Calculated properties

Task: estimate the r2SCAN meta-GGA result for monoclinic CoNiSi2(100) [P21, monoclinic] (4.4 Å thick film).
Answer: calculated energy gap 0.0 eV

Task: estimate the HISS result for orthorhombic Ga2NP(110) [Pmc21, orthorhombic] (12.1 Å thick film).
Answer: calculated energy gap 2.4 eV

Q: What does r2SCAN+SOC give for the (11-20) surface of Zr4C2TeSe [P-6m2] (8.7 Å film)?
A: The calculated energy gap is 0.0 eV.

Task: estimate the DFT-LDA result for tetragonal MgY2Cu2(100) [P4/mbm, tetragonal] (3.8 Å thick film).
Answer: calculated energy gap 0.0 eV

Q: What does sX-LDA give for rhombohedral BaSrBiAt(11-20) [R3m, rhombohedral] (7.5 Å thick film)?
A: The calculated energy gap is 0.4 eV.

Q: What does r2SCAN meta-GGA give for trigonal Ba2TiMnSe6 [P-3m1, trigonal] (remark: not the ground state)?
A: The calculated energy gap is 0.0 eV.

Q: What does optB88-vdW give for orthorhombic SrPdSe2 [Cmcm, orthorhombic]?
A: The calculated energy gap is 0.3 eV.

Task: estimate the HSE06 hybrid DFT result for monoclinic Y5HfN6(010) [C2/m, monoclinic] (5.1 Å thick film).
Answer: calculated energy gap 0.0 eV

Q: What does r2SCAN meta-GGA give for orthorhombic Ti2TaCo3(001) [Imma, orthorhombic] (17.6 Å thick film)?
A: The calculated energy gap is 0.0 eV.

Q: What does HISS give for monoclinic Mg4NiO5(100) [C2/m, monoclinic] (8.6 Å thick film)?
A: The calculated energy gap is 0.9 eV.

Task: estimate the HSE03 result for rocksalt chromium nitride(001) [Fm-3m, cubic] (6.1 Å thick film) (remark: not the ground state).
Answer: calculated energy gap 0.0 eV

Task: estimate the HISS result for hexagonal Fe6In2B [P-62m, hexagonal].
Answer: calculated energy gap 0.0 eV

Measurements on ZnS (sphalerite, F-43m) find a band gap of 3.6 eV.
Q: What does MN15-L give for NaCl-type zinc sulfide?
A: The calculated energy gap is 0.8 eV.

Q: What does HSE06 hybrid DFT give for orthorhombic LuMn2C2 [Fddd, orthorhombic]?
A: The calculated energy gap is 0.0 eV.

Task: estimate the OFR2 result for tetragonal Cd2Sc3Ag [P4/mmm, tetragonal].
Answer: calculated energy gap 0.0 eV

Q: What does GGA-PBEsol give for monoclinic Y2CuAl3(010) [Cm, monoclinic] (8.9 Å thick film)?
A: The calculated energy gap is 0.0 eV.

Task: estimate the r2SCAN meta-GGA result for the (10-10) surface of Hf2AlB6 [P6/mmm] (9.2 Å film).
Answer: calculated energy gap 0.0 eV

Task: estimate the HSE06 hybrid DFT result for the (10-10) surface of SrAgCu2Sb2 [P-3m1] (11.4 Å film).
Answer: calculated energy gap 0.0 eV

Q: What does HSE06 hybrid DFT give for orthorhombic Ti5Si(100) [Cmmm, orthorhombic] (3.9 Å thick film)?
A: The calculated energy gap is 0.0 eV.

Q: What does PBEsol+DMFT give for cubic Ti2MnFe(110) [Fm-3m, cubic] (4.1 Å thick film)?
A: The calculated energy gap is 0.0 eV.

As measured, bulk CdAs2 (I4122) has a band gap of 1.0 eV (approximate value, crystalline).
Q: What does GGA-PBEsol give for a (001)-oriented surface of monoclinic CdAs2 (cadmium diarsenide) [P21/c, monoclinic] (4.1 Å thick film)?
A: The calculated energy gap is 0.6 eV.

Q: What does CAM-B3LYP give for triclinic MoWO6 [P1, triclinic]?
A: The calculated energy gap is 5.9 eV.

Task: estimate the HSE06 hybrid DFT result for tetragonal HfWO4(110) [I41md, tetragonal] (7.2 Å thick film).
Answer: calculated energy gap 0.6 eV

Q: What does HISS give for tetragonal NbNi2Al5(100) [I4/mmm, tetragonal] (3.9 Å thick film)?
A: The calculated energy gap is 0.0 eV.

Q: What does HSE12 give for monoclinic Al3GaBP5 [Cm, monoclinic]?
A: The calculated energy gap is 2.0 eV.

Q: What does r2SCAN meta-GGA give for orthorhombic Hf3NbCN2(010) [Imm2, orthorhombic] (6.8 Å thick film)?
A: The calculated energy gap is 0.0 eV.

Experiment gives PtTe2 (layered 1T, P-3m1) a band gap of 0.5 eV (monolayer, scanning tunneling spectroscopy).
Task: estimate the DFT-LDA result for a sheet of PtTe2 [C2/m] (2 layers).
Answer: calculated energy gap 0.0 eV

Q: What does GGA-PBEsol give for orthorhombic CsPbI3 (cesium lead iodide) [Cmcm, orthorhombic]?
A: The calculated energy gap is 2.2 eV.

Task: estimate the DFT-LDA result for tetragonal Pt2AuCuPd4 [I4/mmm, tetragonal].
Answer: calculated energy gap 0.0 eV

Task: estimate the GGA-PBEsol result for a film, in (001) orientation, of Ti2Co (thickness ≈ 10 Å, indexed as {100} in the underlying cubic cell, Nb substituted for the outermost Ti).
Answer: calculated energy gap 0.0 eV

Task: estimate the HSE06 hybrid DFT result for the (001) surface of Rb2CdO2 [Pbcn] (12.6 Å film).
Answer: calculated energy gap 2.4 eV

As measured, bulk Mo2GaC (MAX phase) has a band gap of 0 eV (a metal, no gap).
Task: estimate the HSE12 result for rhombohedral Mo2GaC(11-20) [R3m, rhombohedral] (6.0 Å thick film).
Answer: calculated energy gap 0.0 eV